Formula & Space group & System & Theory & Remark & Result & lab value \\
\hline
tetragonal MgBeZn$_{2}$O$_{4}$ & I$\bar{4}$2m, #121 & - & DFT (r2SCAN) & - & unit-cell edge length a 4.389 Å; length of lattice vector c 8.613 Å & - \\
trigonal AuAl & P$\bar{3}$1m, #162 & Tl-on-Al substitution, sublattice concentration 1/18 & OFR2 & - & density of states N(E) averaged over approximately E$_{F}$ ± 0.4 eV 0.217 states/eV per atom & - \\
rhombohedral CsRb$_{2}$BiF$_{6}$ & R3, #146 & neutral interstitial H atom, supercell size: 40 atoms & DFT-PBEsol & - & maximum local spin moment 0.171 μB & - \\
Y3Pd2Ga3Ge & P-62m & - & DFT-PBEsol & - & bulk modulus K 97 GPa & - \\
monoclinic ThPbI$_{2}$Br$_{4}$ & Cc, #9 & - & DFT (r2SCAN) & - & ρ$_{calc}$ 5.178 g/cc; mean NN distance 2.931 Å; unit-cell edge length a 7.430 Å; b 12.71 Å; length of lattice vector c 13.75 Å; angle between the a and c axes of the conventional cell 90.01 deg & - \\
tetragonal LiCdPSe$_{4}$ & I$\bar{4}$, #82 & neutral P vacancy, supercell size: 35 atoms & DFT (r2SCAN) & - & average displacement of first-nearest-neighbor atoms away from the defect site -0.655 Å; greatest distance moved by any host atom 1.835 Å & - \\
trigonal BiGaTeO$_{6}$ & P312, #149 & (11$\bar{2}$0) surface, film thickness 10.4 Å & hybrid DFT (HSE06) & - & theoretical smallest direct gap 3.711 eV & bulk BiGaTeO6 (P312): band gap = 3.49 eV (298 K, UV-vis diffuse reflectance) \\
monoclinic Y$_{2}$ScIrGa$_{3}$SnGe & Pm, #6 & - & PET-MAD-S 1.6 (machine-learned potential) & - & E$_{form}$ -0.83 eV atom⁻¹ & - \\
orthorhombic Cs$_{4}$Au$_{2}$AsBi & Amm2, #38 & neutral interstitial Li atom, 32-atom simulation cell, with respect to the elemental phases & DFT-PBEsol & doubtful & defect formation energy 0.87 eV & - \\
tetragonal Ti$_{2}$Mn$_{2}$Rh$_{2}$GaAl & P$\bar{4}$m2, #115 & - & r²SCAN+rVV10 & doubtful: the run may have ended in a false, metastable or unconverged electronic or spin state & density of states N(E) averaged over approximately E$_{F}$ ± 0.4 eV 0.909 states/eV per atom; spin polarisation of the electronic states near the Fermi level -31.08 %; maximum local spin moment 2.987 μB & - \\
tetragonal MgLaRhSi$_{2}$ & I$\bar{4}$m2, #119 & Al-on-Si substitution, sublattice concentration 1/10 & r²SCAN+SOC & - & substitution energy E$_{sub}$ 0.87 eV & - \\
hexagonal LiMnBO$_{3}$ & P$\bar{6}$, #174 & neutral O vacancy (site 3 of 3), 36-atom simulation cell, with respect to the elemental phases & hybrid DFT (HSE06) & not the ground state & defect formation energy 6.27 eV & - \\
orthorhombic Ti$_{5}$Si & Cmmm, #65 & (100) surface, film thickness 3.9 Å & BEEF-vdW & - & density of states N(E) averaged over approximately E$_{F}$ ± 0.2 eV 1.534 states/eV per atom & - \\
rhombohedral Sr$_{2}$PdAl & R3m, #160 & (11$\bar{2}$0) surface, film thickness 8.7 Å & HSE03 & - & WF 2.92 eV & - \\
tetragonal TiW$_{2}$ & I4/mmm, #139 & (100) surface, film thickness 11.0 Å & HSE12s & - & WF 3.87 eV & - \\
rhombohedral GeBi$_{2}$Te$_{4}$ & R$\bar{3}$m, #166 & Ca-on-Bi substitution, sublattice concentration 1/8 & PET-OMat-S (machine-learned potential) & doubtful: it includes the strain energy of another functional's geometry & substitution energy E$_{sub}$ -2.47 eV & - \\
CaHgI2 & R-3m & (11-20) surface, 6.6 Å film & hybrid DFT (HSE06) & - & surface energy per unit area 0.18 J/m2 & - \\
trigonal Fr$_{4}$K$_{2}$I$_{3}$Cl$_{3}$ & P$\bar{3}$m1, #164 & - & PET-MAD-S 1.6 (machine-learned potential) & - & polycrystalline shear modulus in the Voigt-Reuss-Hill approximation 5.63 GPa; VRH-averaged elastic modulus E 14.73 GPa; C11 19.44 GPa; C12 7.50 GPa; C13 10.61 GPa; C33 19.64 GPa & - \\
hexagonal Ni$_{7}$Sn & P$\bar{6}$m2, #187 & neutral Ni vacancy (site 3 of 3), supercell size: 24 atoms, chemical potential limit: Ni-rich & DFT (r2SCAN) & - & defect formation energy 0.98 eV & - \\
rhombohedral In$_{7}$As$_{4}$Sb$_{3}$ & R3, #146 & Hg-on-In substitution (site 2 of 3), 7.14% Hg doping & DFT (r2SCAN) & - & unit-cell edge length a 11.74 Å; length of lattice vector c 10.94 Å; average distance from the dopant site to its 4 nearest neighbors 2.719 Å; lattice volume change on a per-atom basis -0.337 % & - \\
tetragonal Fe$_{2}$Co & I4/mmm, #139 & - & DFT-PBEsol & - & density of states N(E) averaged over approximately E$_{F}$ ± 0.2 eV 0.571 states/eV per atom; mean carrier speed at the Fermi energy 4.333 10⁵ m/s; spin polarisation of the electronic states near the Fermi level -41.04 %; maximum local spin moment 2.618 μB & - \\
orthorhombic MgScAu$_{2}$Si$_{2}$ & Amm2, #38 & Sn-on-Si substitution, sublattice concentration 1/8 & hybrid DFT (HSE06) & - & substitution energy E$_{sub}$ 0.55 eV & - \\
Mo$_{4}$S$_{5}$Se$_{2}$Te & - & neutral Mo vacancy (next to 5 S and 1 Te) in a sheet, supercell size: 36 atoms & DFT-PBEsol & doubtful: the moment doesn't fit the electron count, so bands are partly filled on this k-mesh & total magnetic moment per cell 1 μB; maximum local spin moment 0.193 μB & - \\
monoclinic Nb$_{5}$V & C2/m, #12 & (110) surface, film thickness 12.2 Å & DFT-PBEsol & - & WF 3.71 eV & - \\